Simulation summary

Formula; Symmetry; Case; Functional; Remark; Mean atomic volume [Å³ per atom]; experimental value
scandium orthotantalate; P-4m2; -; r2SCAN; -; 11; -
RhCoPd2; C2/m; -; SevenNet-l3i5 (machine-learned potential); -; 14; -
La4Y2O9; C2/m; at 10 GPa; PBE; -; 15; -
wurtzite SiGe; -; -; optB88-vdW; -; 22; -
NiCoSiS4; Cm; -; PBEsol; -; 15; -
hydrogen; I4/mmm; -; PET-MAD-S 1.6+D3(BJ) (machine-learned potential); doubtful: it relaxed to a cell whose proportions differ from the given one's by over 8%; 14; -
arsenic(III) telluride; C2/m; -; vdW-DF-cx; -; 28; volume = 28.35 Å³/atom (300 K, diffraction)
Ni2CoFe; P-3m1; -; PBE; -; 11; -
MgScAlO4; R3m; -; PBEsol; -; 11; -
In3P2As; P3m1; -1.5% biaxial strain in the (0001) plane; GFN1-xTB (tight binding); -; 27; -
VCd2AsO7; C2/m; C2/m order with 100% unlike pairs; SevenNet-0 (machine-learned potential); -; 15; -
AlYSc2O6; P-6m2; -; SevenNet-l3i5+D3(BJ) (machine-learned potential); -; 12; -
Pt6AgZn; P4/mmm; +1% uniaxial strain along [100]; PET-OMAD-S (machine-learned potential); -; 15; -
Al2CoRu; Fm-3m; -; MACE-MPA-0 (machine-learned potential); -; 13; -
SiSn; Pm-3m; -; GFN1-xTB (tight binding); -; 17; -
titanium disulphide; P42/nmc; at 4 GPa; GFN1-xTB (tight binding); doubtful; 16; TiS2 (C2/m) at ambient pressure: volume = 39.12 Å³/atom (diffraction)